Calculations on GaAl3N4 (#156) with PET-OMat-S (machine-learned potential) yield a volume of 11 Å³ per atom.

Calculations on LaYLuScO6 (#146) with DFT-r2SCAN yield a volume of 16 Å³ per atom.

With Stillinger-Weber (force field), we obtain for Zn4CdS4Se (Cm) a volume of 21 Å³ per atom.

Calculations on ScSbSeTe2 (#160) with DFT (LDA) yield a volume of 27 Å³ per atom.

As measured, AgGaS2 (I-42d) has a volume of 21.15 Å³/atom (diffraction). With DFT-PBE, we obtain for chalcopyrite AgGaS2 (I-42d) a volume of 22 Å³ per atom.

With DFT-r2SCAN, we obtain for In4PAs3 (#8) a volume of 28 Å³ per atom.

With DFT-r2SCAN, we obtain for Al5AsSb4 (Cm) a volume of 28 Å³ per atom.

Experimentally, CuCl (P63mc) has a volume of 21.25 Å³/atom (diffraction). With DFT-PBE, we obtain for wurtzite CuCl (#186) a volume of 20 Å³ per atom.

Measurements on CuAlSe2 (I-42d) find a volume of 21.54 Å³/atom (diffraction). With rev-vdW-DF2, we obtain for CuAlSe2 (Amm2) a volume of 20 Å³ per atom.

Calculations on In3GaSb4 (P-43m) with PET-OMAD-S (machine-learned potential) yield a volume of 33 Å³ per atom.

Calculations on Pb2ZrTiO6 (#38) with DFT-PBE yield a volume of 14 Å³ per atom.

Calculations on BiAsSb2S6 (#8) with r²SCAN+D3(BJ) yield a volume of 25 Å³ per atom.

As measured, MnTiO3 (R-3) has a volume of 10.89 Å³/atom (diffraction). Calculations on MnTiO3 (#161) with DFT-PBE (remark: not the ground state) yield a volume of 11 Å³ per atom.

With PBEsol+D3, we obtain for AlGa3P4 (#215) a volume of 20 Å³ per atom.

With DFT-PBEsol, we obtain for B6P4SbAs (#21) a volume of 13 Å³ per atom.

When MoO2 (P42/mnm) is measured, the volume is 11.02 Å³/atom (diffraction). Calculations on rutile MoO2 (#136) with CHGNet 0.3.0 (machine-learned potential) yield a volume of 12 Å³ per atom.

Calculations on HfSnS4 (Imma) with PET-MAD-S 1.6 (machine-learned potential) yield a volume of 23 Å³ per atom.

Calculations on Sn2Ge6S3Se5 (#6) with rev-vdW-DF2 yield a volume of 24 Å³ per atom.

In the lab, TiOBr (Pmmn) shows a volume of 18.77 Å³/atom (diffraction). With rev-vdW-DF2, we obtain for TiOBr (#59) a volume of 18 Å³ per atom.

In the lab, SrSnO3 (Pnma) shows a volume of 13.13 Å³/atom (diffraction). Calculations on cubic SrSnO3 with rigid-ion Morse (force field) yield a volume of 13 Å³ per atom.

In experiments on SrMg2 (P63/mmc), the volume is 31.40 Å³/atom (diffraction). Calculations on C14 SrMg2 (#194) with DFT-PBE yield a volume of 31 Å³ per atom.

Experimentally, HZn2PO5 (P-1) has a volume of 10.82 Å³/atom (diffraction). With DFT-r2SCAN, we obtain for HZn2PO5 (#2) a volume of 11 Å³ per atom.

When NiS2 (Pa-3) is measured, the volume is 15.24 Å³/atom (135 K, diffraction). With PET-OMat-S (machine-learned potential), we obtain for NiS2 (#62) a volume of 15 Å³ per atom.

When TiPdGe (P-62m) is measured, the volume is 15.52 Å³/atom (293 K, diffraction). With CHGNet 0.3.0 (machine-learned potential), we obtain for TiPdGe (#189) a volume of 16 Å³ per atom.

Calculations on MnVP2 (Pmn21) with DFT-PBEsol yield a volume of 12 Å³ per atom.

Measurements on Te (P3121) find a volume of 33.94 Å³/atom (diffraction). Calculations on Te-I with vdW-DF2 yield a volume of 40 Å³ per atom.

With DFT-PBEsol, we obtain for SnPbSi4C5Ge (#8) a volume of 14 Å³ per atom.

Calculations on Y2ScIn3N6 (#6) with DFT-PBE yield a volume of 16 Å³ per atom.

With vdW-DF-cx, we obtain for PdNb2S6 (#12) a volume of 19 Å³ per atom.

Experimentally, NiZn (P4/mmm) has a volume of 12.19 Å³/atom (diffraction). With DFT-PBEsol, we obtain for β1-NiZn (#123) a volume of 12 Å³ per atom.

Calculations on MgBrI (#156) with PET-OMAD-S+D3(BJ) (machine-learned potential) yield a volume of 28 Å³ per atom.

Calculations on HfTi3O8 (#21) with DFT-PBE yield a volume of 12 Å³ per atom.